Calculated properties

[r2SCAN+rVV10] Ti2Si3Se (space group Cmcm): volume = 15.1 Å³/atom
[r2SCAN+rVV10] Cd14SnTe16 (space group P-42m), interstitial Cu (remark: may include the filling of a band): binding energy of one added Cu atom = -0.33 eV
[r2SCAN, at 300 K] NaDyO2 (space group R-3m): density-of-states mass of the electrons = 0.45 mₑ, density-of-states mass of the holes = 9.06 mₑ
[r2SCAN meta-GGA] AcP (actinium phosphide) (space group P63/mmc, hexagonal): formation energy = -1.73 eV/atom
[HSE06 hybrid DFT] Sb2Si2O7 (space group C2/m, monoclinic): calculated band gap = 3.34 eV
[r2SCAN meta-GGA] Ni5AlGe (space group P4/mmm, tetragonal), (001) surface plane: surface energy = 2.01 J/m2
[r2SCAN meta-GGA] TaNbCu2Al2 (space group Amm2), (110) surface: surface energy = 2.28 J/m2
[r2SCAN meta-GGA] Ni5Te3 (space group Pmmn): calculated band gap = 0.00 eV
[HSE06 hybrid DFT] CsSiF5 (space group R3m, rhombohedral): calculated band gap = 7.89 eV
[r2SCAN meta-GGA] RbLi2Au4 (space group P4/mmm): calculated band gap = 0.00 eV
[a hydrogen-like model (on r2SCAN+rVV10's band mass)] Na3Ba4AgTe4F4 (space group P-42m, tetragonal), K_Ba center (remark: a hydrogen-like estimate): dopant acceptor level above the valence-band top = 0.13 eV, defect's deepest level, from the nearer band edge = 0.13 eV
[r2SCAN meta-GGA] Sr4Co3O10 (space group P21/c) (remark: the magnetic order is undecided): largest atomic moment = 0.79 μB, magnetisation = 0.17 T, lead of parallel spins over the best other order = -1 meV per magnetic atom
[r2SCAN meta-GGA] Pb2ZrTcO6 (space group P21/c): density = 8.67 g/cm³, energy above competing phases = 24 meV/atom, cohesive energy = 5.57 eV/atom
[r2SCAN meta-GGA] NdTaO4 (neodymium tantalate) (space group P21/c, monoclinic): volume = 13.2 Å³/atom; vs observed: NdTaO4 (C2/c): volume = 13.12 Å³/atom (diffraction)
[PBE0] Sr2HfZrO6 (space group R-3): formation energy = -3.46 eV/atom
[r2SCAN+rVV10] BiInS2 (space group P21/m, monoclinic): volume = 26.4 Å³/atom
[DFT (PBEsol)] Zr30BeIn4Bi18N (space group P31m): net magnetic moment = 0.00 μB/atom
[r2SCAN meta-GGA] Ag2Pt2Ti2O9 (space group P-3c1, trigonal), face: (0 0 1): mean surface energy of the equilibrium shape = 0.94 J/m², share of the equilibrium shape on its main form of face = 45 %, flatness of the equilibrium shape = 1.89, elongation of the equilibrium shape = 1, sphericity of the equilibrium shape = 0.85, formation energy of a 5 nm particle = -1.456 eV per atom
[r2SCAN meta-GGA] LuAl23B48 (space group P6/mmm, hexagonal), (0001) surface plane: work function = 3.78 eV
[r2SCAN+rVV10] TaS (tantalum monosulfide) (space group R-3m, rhombohedral): shear modulus = 39 GPa, Young's modulus = 98 GPa
[r2SCAN+rVV10] YThAsO2 (space group C2/m): volume = 18.4 Å³/atom
[r2SCAN+rVV10] As6S5 (space group P1, triclinic), ISPIN = 1: density = 3.58 g/cm³, cohesive energy = 3.19 eV/atom
[r2SCAN meta-GGA] YNi2Si2 (space group I4/mmm, tetragonal): mean energy of a set of vacancies = 2.06 eV
[RPBE] Mg9Ni4Cu5Sb9 (space group I-4m2), (100) surface: adsorption energy of H by RPBE = -0.35 eV